Computed values

formula, space group, system, method, result, experiment
Ba3Te4O11, No. 2, -, DFT-r2SCAN, modulus of rigidity 18 GPa; E 45 GPa, -
Ag12Zn12In11IrSe36, No. 1, -, r2SCAN+rVV10, max. atomic moment 0.84 Bohr magnetons; Js 0.00 T; E(lowest non-FM order) − E(FM) -2 meV per magnetic atom, -
B20 RuGe, No. 198, (110) slab, the study of adsorption in HSE06+D4 (starting from r2SCAN's structures), adsorption energy ΔE_O calculated with HSE06+D4 -0.02 eV; adsorption energy ΔE_S calculated with HSE06+D4 -2.46 eV; HSE06-D4 adsorption energy of O relative to that of S 2.442 eV, -
NiSi31B16P16, No. 5, -, DFT-r2SCAN, magnetic moment 0.00 μB per atom, -
In3Al5O12, No. 230, -, DFT-HSE06, calculated minimum direct band gap 4.32 eV; calculated Eg (with SOC) 4.26 eV; density 5.40 g cm⁻³; ΔE vs. competing phases 58 meV per atom, -
ZrSn2O6, P-31m, -, DFT-HSE06, "min[E_CB2(k) − E_CB1(k)] for k near the CBM (HSE06, up to 5 eV) 1.64 eV", -
Zr2SbP, No. 194, -, DFT-r2SCAN, density 6.53 g cm⁻³; ΔE vs. competing phases -103 meV per atom; energy of cohesion 5.61 eV atom⁻¹; density of states at the Fermi level 0.25 per eV per atom, -
BaWN3, No. 14, anion: N, DFT-HSE06, hydrolysis energy (forming NH3) -1.85 eV per H₂O, -
Ag3Al, No. 59, (121) slab, DFT-r2SCAN, WF 4.43 eV, -
ThAu2In, No. 225, -, DFT-PBEsol, volume per atom 22.1 Å³ per atom, volume 22.09 Å³/atom (diffraction)
CuGa2Te4, No. 82, -, DFT-r2SCAN, magnetic moment 0.00 μB per atom, -
YTa3N6, P21/m, -, r2SCANh, magnetic moment 0.00 μB per atom, -
ScAlB3, R-3m, -, DFT-r2SCAN, density 3.39 g cm⁻³; ΔE vs. competing phases 70 meV per atom; energy of cohesion 5.79 eV atom⁻¹; density of states at the Fermi level 0.21 per eV per atom, -
Ba4Lu6O13, Iba2, -, DD-r2SCANH with spin-orbit coupling, calculated energy gap 4.75 eV, -
CaMgGe2O6, No. 15, -, DFT-HSE06, calculated minimum direct band gap 5.29 eV; calculated Eg (with SOC) 5.17 eV, -
Cd3BeO4, Pmn21, -, "an optimally tuned hybrid (PBE-based, with a spin-orbit correction)", "calculated Eg,dir − Eg,fund (OT hybrid functional) 0.00 eV", -
LiPbI3, No. 11, -, r2SCAN+rVV10, volume per atom 38.6 Å³ per atom, -
Ag2CdIn2S5, C2221, -, DFT-r2SCAN, magnetic moment 0.00 μB per atom, -
Mg4CdTe5, No. 156, -, DFT-r2SCAN, ion-clamped dielectric constant (r²SCAN) 5.37, -
Al2BiAs, No. 122, -, DD-RSH-CAM with spin-orbit coupling, calculated excess of the smallest direct bandgap over the fundamental bandgap at the DD-RSH-CAM level 0.00 eV, -
GeSeS, No. 14, -, DD-RSH-CAM with spin-orbit coupling, calculated energy gap 3.16 eV, -
Mg2CdZn2S5, No. 119, -, DFT-HSE06, calculated minimum direct band gap 3.36 eV; calculated Eg (with SOC) 3.33 eV; density 3.40 g cm⁻³; ΔE vs. competing phases 20 meV per atom, -
Zr3CuO, No. 63, -, DFT-r2SCAN, density 7.14 g cm⁻³; ΔE vs. competing phases 8 meV per atom; energy of cohesion 6.04 eV atom⁻¹; density of states at the Fermi level 0.74 per eV per atom, -
U2Ni2Sn, P4/mbm, -, DFT-r2SCAN, formation energy from the elements -0.27 eV atom⁻¹, -